formula; space group; system; method; result; measured
Ag2SiSe3; No. 1; H_{i}; r2SCAN+rVV10, against HSE06's band edges; "donor ionization energy 1.17 eV; interstitial hydrogen acceptor energy EA − EV 0.89 eV; depth of the deepest CTL from the closest band edge 0.89 eV"; -
ZnTe on GaInAs2 (ε = +0.25%) with cation-first stacking; -; -; DFT-PBEsol; magnitude of the barrier-layer strain εb 2.93 %; -
LiMgPd; No. 129; -; DFT-r2SCAN; formation energy from the elements -0.42 eV/atom; -
thorium nitride bromide (ThNBr); No. 129; (001) surface; HSE06, with the vacuum from r2SCAN+rVV10; ionization potential from the HSE06 hybrid functional 6.62 eV; -
Hf2ZrB6; No. 191; -; DFT-r2SCAN; "density 9.45 g/cm^3; decomposition energy ΔEd (compound minus competing phases) 1 meV atom⁻¹; atomization energy per atom 7.24 eV/atom; DOS at EF 0.08 per eV per atom"; -
Y2Co2I; No. 187; -; DFT-r2SCAN; volume 23.5 Å3/atom; -
Hf2SnN MAX phase; -; -; DFT-r2SCAN; volume 16.6 Å3/atom; -
GaP–InP alloy (20% InP) doped with Be to 10^17 cm⁻³, grown at 850 °C, anion share 0.5 and a hydrogen partial pressure of 10^−1 bar, with a post-growth anneal at 550 °C; -; -; VASP (PBEsol); "common logarithm of the number of holes per cubic centimeter 16.98; EA − EV 0.0380 eV; log10 of the compensating charge density in cm⁻³ 12.77; chemical potential excess over saturation -1.01 eV"; -
Li2SrIr; No. 166; -; DFT-r2SCAN; volume 19.8 Å3/atom; -
sphalerite zinc telluride; -; -; DFT-HSE06; computed Eg 2.32 eV; band gap = 2.39 eV (2 K)
Nb2NiSi2; No. 8; -; DFT-r2SCAN; "density 6.88 g/cm^3; decomposition energy ΔEd (compound minus competing phases) 77 meV atom⁻¹; atomization energy per atom 6.06 eV/atom; DOS at EF 0.46 per eV per atom"; -
indium oxide (In2O3); No. 60; -; DFT-r2SCAN; "density 7.47 g/cm^3; decomposition energy ΔEd (compound minus competing phases) 39 meV atom⁻¹; atomization energy per atom 4.48 eV/atom"; "In2O3 (Ia-3): cohesive energy = 4.49 eV per atom; In2O3 (phase not stated): density = 7.179 g/cm³ (cubic)"
Zr2GaAl2Sn; No. 51; -; DFT-r2SCAN; formation energy from the elements -0.43 eV/atom; -
La2Rh2InSnGe2; Immm; -; DFT-r2SCAN; net spin moment 0.00 μ_B/atom; -
BaY2Si3O10; No. 11; -; DFT-r2SCAN; "ε_STH − ε_VBM 2.49 eV; hole self-trapping energy 1.07 eV"; -
NbRh; P4/mmm; (110) surface; r2SCAN+rVV10; electron work function 4.47 eV; -